First-principles data

Calculations on KNbO₂S in No. 99 ((001) in-plane biaxial strain of +3%) with GW (G₀W₀@PBE) yield a calculated smallest direct gap of 3.406 eV. With DFT-LDA, we obtain for ScB₅N₆ in No. 155 a calculated smallest direct gap of 2.275 eV. In the lab, Ba2CaWO6 (I4/m) shows an optical gap of 3.6 eV (at room temperature, from the onset of optical absorption). With DFT (PBEsol), we obtain for barium calcium tungstate (Ba₂CaWO₆) in No. 87 a calculated smallest direct gap of 2.927 eV. Calculations on In₂GaAlO₆ in No. 146 with GW (G₀W₀@PBEsol) yield a calculated smallest direct gap of 3.893 eV. Calculations on Ga₂AlP₃ in No. 156 (uniaxial [11̄00] strain of +2.4%) with DFT (PBE) yield a calculated smallest direct gap of 1.494 eV. In experiments on TiO2 (anatase, I41/amd), the smallest direct gap is 3.98 eV (experiment quoted from earlier work). With LDA+U, we obtain for TiO2 in P3221 a calculated smallest direct gap of 3.892 eV. In experiments on unstrained SiO2 (P42/mnm), the optical gap is 8.75 eV (single crystal, 290 K, optical absorption threshold). With AM05, we obtain for α-quartz silicon dioxide (uniaxial [0001] strain of +2%) a calculated smallest direct gap of 5.997 eV. With DFT (PBE), we obtain for BaAg₂ZrTe₄ in No. 35 (uniaxial [010] strain of +1%) a calculated smallest direct gap of 1.557 eV. Measurements on unstrained Cd0.5Zn0.5Se (alloy, F-43m) find a band gap of 2.1 eV (experimental value quoted from Adachi's 2009 compilation). Calculations on ordered Cd₀.₅Zn₀.₅Se in No. 115 ((001) in-plane biaxial strain of +3%) with DFT-LDA yield a calculated smallest direct gap of 0.514 eV. With HSE06@PBE, we obtain for an atomically thin sheet of BiSb₅Te₉ (uniaxially strained by +2% along a shortest lattice vector, transverse dimensions unchanged) a calculated smallest direct gap of 1.200 eV. Calculations on ordered Mg₀.₅Hg₀.₅S in No. 160 (uniaxial [112̄0] strain of -0.8%) with GLLB-SC yield a calculated smallest direct gap of 1.889 eV. In experiments on unstrained ZnSe0.5Te0.5 (alloy, F-43m), the band gap is 2.12 eV. Calculations on ordered ZnSe₀.₅Te₀.₅ in No. 115 ((100) in-plane biaxial strain of +1%, no out-of-plane cell relaxation) with DFT-LDA yield a calculated smallest direct gap of 0.674 eV. Calculations on ordered Ge₀.₂₅Si₀.₇₅O₂ in No. 47 ((001) in-plane biaxial strain of +2.4%) with HSE06@PBE yield a calculated smallest direct gap of 5.313 eV. Experimentally, BN (hexagonal (layered), P63/mmc) has a smallest direct gap of 6.42 eV (film, 300 K, photocurrent excitation spectroscopy). Calculations on hexagonal boron nitride ((0001) in-plane biaxial strain of +1.5%, no out-of-plane cell relaxation) with HSE06@PBE yield a calculated smallest direct gap of 4.673 eV. Calculations on ordered Sn₀.₅Si₀.₅O₂ in No. 5 ([001] axis strained by +3%, remaining dimensions unchanged) with HSE06@PBE yield a calculated smallest direct gap of 4.794 eV. With GW (G₀W₀@PBE), we obtain for ordered Sn₀.₅Ge₀.₅S in No. 31 a calculated smallest direct gap of 1.479 eV. With DFT (PBE), we obtain for W4S5Se3 in Cm (Cm order with 25% unlike pairs) a calculated smallest direct gap of 1.449 eV. With HSE06 hybrid DFT, we obtain for PbPdHfO₄ in No. 107 a calculated smallest direct gap of 1.602 eV. Calculations on C2S (Ca₂SiO₄) in No. 14 with PBE+D3(BJ) yield a calculated smallest direct gap of 4.798 eV. Calculations on HfSnO₄ in No. 115 (pressure: 5 GPa) with HSE06 hybrid DFT yield a calculated smallest direct gap of 3.739 eV. Calculations on ordered Ga₀.₃₇₅Al₀.₆₂₅As in No. 156 (P3m1 site ordering, fraction of unlike pairs = 38%) with HSE06@PBE yield a calculated smallest direct gap of 1.708 eV. Calculations on K2Sb2ZrS6 in P-3 with r2SCAN meta-GGA yield a calculated smallest direct gap of 1.792 eV. Calculations on WGeO4 in F-43m (at 1.5 GPa) with DFT (PBEsol) yield a calculated smallest direct gap of 2.938 eV. As measured, Mg0.5Zn0.5O (alloy, P63mc) has a band gap of 4.5 eV (film). With r2SCAN+rVV10, we obtain for ordered Mg₀.₅Zn₀.₅O in No. 8 (uniaxial [010] strain of +1.5%) a calculated smallest direct gap of 2.212 eV.